Simulation summary

Q: What does GGA-PBE give for aluminium diboride [P6/mmm]?
A: The volume is 9 Å³ per atom.

Q: What does HSE06@PBE give for farringtonite (Mg3P2O8) (+3% shear strain between [100] and [010])?
A: The theoretical band gap is 6.9 eV.

Q: What does GGA-PBEsol give for Al7As6Sb [I-4m2]?
A: The theoretical smallest direct gap is 1.050 eV.

Task: estimate the GGA-PBE result for Sr2HfTiO6 [I4/m] (+2% uniaxial strain along [110]) (remark: doubtful).
Answer: electron effective mass 0.82 electron masses

Q: What does GGA-PBEsol give for TiNbO4 [I-4m2] (at 5 GPa)?
A: The volume is 12 Å³ per atom.

Q: What does DFT-LDA give for CdZnSe2 [R3m]?
A: The volume is 24 Å³ per atom.

Q: What does GGA-PBEsol give for Ge3Si2C3 [Pm] (+2.4% biaxial strain in the (100) plane, other dimensions held)?
A: The density of states within about 0.2 eV of the Fermi level is 0.050 states/eV per atom and the mean in-plane stress, positive in tension is 6.949 GPa.

Measurements on unstrained CoF2 (P42/mnm) find an ordered moment of 2.57 μB (for Co, at a low temperature).
Q: What does HSE03 give for rutile-type cobaltous fluoride (-1.6% biaxial strain in the (001) plane)?
A: The largest spin moment on one atom is 2.784 μB.

Task: estimate the LAK result for Zr3TiN4 [Imma].
Answer: density of states within about 0.4 eV of the Fermi level 0.381 states/eV per atom

Q: What does PBE+D3(BJ) give for ordered W0.5Mo0.5S2 [P-6m2] (-1.5% biaxial strain in the (0001) plane)?
A: The hole mass (harmonic mean over directions) is 0.752 m_e, the energy relative to the unstrained cell is 7.668 meV/atom and the mean in-plane stress, positive in tension is -4.656 GPa.

Q: What does LAK give for SnZrS2Se2 [P3m1] (remark: doubtful: it includes the strain energy of another functional's geometry)?
A: The formation energy is -1.0 eV per atom.

Q: What does GGA-PBE give for a freestanding sheet of Bi3SbS3Te3 (+2% biaxial strain in its plane)?
A: The energy relative to the unstrained cell is 5.899 meV/atom and the mean in-plane stress, positive in tension is 1.521 N/m.

Task: estimate the GGA-PBEsol result for ScIn4GaN6 [C2/m] (-2.4% biaxial strain in the (001) plane, other dimensions held).
Answer: mean distance to the nearest neighbour 2.196 Å, shortest distance from In to its first shell of neighbours 2.236 Å and longest distance from In to its first shell of neighbours 2.323 Å

In the lab, AlGa2N3 (alloy, P63mc) shows a band gap of 4.09 eV (film, photoluminescence peak).
Q: What does GGA-PBEsol give for AlGa2N3 [Cmc2_1] (-0.8% biaxial strain in the (001) plane)?
A: The theoretical band gap is 2.6 eV.

Task: estimate the GGA-PBE result for In3AlP4 [Amm2].
Answer: density 4.127 g/cm³, mean distance to the nearest neighbour 2.480 Å, lattice constant a 4.130 Å, lattice constant b 8.261 Å, lattice constant c 11.68 Å and mean distance from the P site to its 4 nearest neighbours 2.531 Å

Task: estimate the PET-OMAD-S (machine-learned potential) result for MoW2O9 [Cmmm] (-1.2% uniaxial strain along [010]).
Answer: energy relative to the unstrained cell 2.357 meV/atom and uniaxial stress, positive in tension -4.166 GPa

Q: What does GGA-PBE give for Nb5VN6 [P-6m2] (-1% biaxial strain in the (11-20) plane)?
A: The theoretical band gap is 0.0 eV.

As measured, unstrained InP (F-43m) has a density of 4.79 g/cm³ (theoretical density).
Task: estimate the GGA-PBEsol result for ZB indium monophosphide (-2.25% uniaxial strain along [110]).
Answer: density 4.815 g/cm³, mean distance to the nearest neighbour 2.532 Å, shortest distance from P to its first shell of neighbours 2.532 Å, longest distance from P to its first shell of neighbours 2.543 Å and mean transverse strain 0.628 %

Task: estimate the PET-MAD-S 1.6 (machine-learned potential) result for BiLiCl6 [R-3].
Answer: formation energy -1.0 eV per atom

Q: What does SevenNet-0 (machine-learned potential) give for PdNiGeSi [P4mm]?
A: The lowest optical phonon at the zone centre (negative if imaginary) is 59.23 cm⁻¹.

Q: What does r2SCAN meta-GGA give for WMg3S6 [Fm-3m]?
A: The density of states within about 0.2 eV of the Fermi level is 0.446 states/eV per atom.

Q: What does GGA-PBE give for Sn2CdO5 [Cmcm] (-3% biaxial strain in the (001) plane)?
A: The volume is 14 Å³ per atom.

Task: estimate the GGA-PBEsol result for ordered CdSe0.8Te0.2 [I-4m2].
Answer: hole mass (harmonic mean over directions) 0.120 m_e

Task: estimate the mBJ result for Sc5AlN6 [C2/m] (remark: doubtful).
Answer: electron effective mass 0.38 electron masses

Q: What does GGA-PBE give for Rb2Na2PBr [P4mm]?
A: The formation energy is -0.8 eV per atom.

Task: estimate the optB86b-vdW result for ZrNbN2 [P3m1].
Answer: density of states within about 0.4 eV of the Fermi level 0.414 states/eV per atom

Task: estimate the GGA-PBE result for bismuth antimonide [R3m].
Answer: formation energy 0.0 eV per atom

Task: estimate the GGA-PBE result for ReWSe2Te2 [P-6m2].
Answer: density of states within about 0.2 eV of the Fermi level 0.429 states/eV per atom

Experimentally, LiPd2Ge (Fm-3m) has a = 6.01 Å (Heusler (L2_1A type), X-ray diffraction).
Q: What does GGA-PBE give for Heusler LiPd2Ge [Fm-3m]?
A: The density is 8.632 g/cm³, the mean distance to the nearest neighbour is 2.634 Å, the lattice constant a is 6.082 Å and the mean distance from the Ge site to its 8 nearest neighbours is 2.634 Å.

Q: What does r2SCAN meta-GGA give for Co2VGe [Fm-3m] (at 12 GPa)?
A: The density of states within about 0.2 eV of the Fermi level is 0.668 states/eV per atom, the mean Fermi velocity is 2.273 10⁵ m/s, the spin polarisation near the Fermi level is 99.96 % and the largest spin moment on one atom is 1.140 μB.

Q: What does EAM (force field) give for Cu3Ni2 [C2/m] (-1.5% biaxial strain in the (001) plane)?
A: The energy relative to the unstrained cell is 3.758 meV/atom and the mean in-plane stress, positive in tension is -3.562 GPa.

Task: estimate the GGA-PBEsol result for rock-salt PbSe [Fm-3m] (-1% biaxial strain in the (111) plane).
Answer: energy relative to the unstrained cell 1.339 meV/atom and mean in-plane stress, positive in tension -0.745 GPa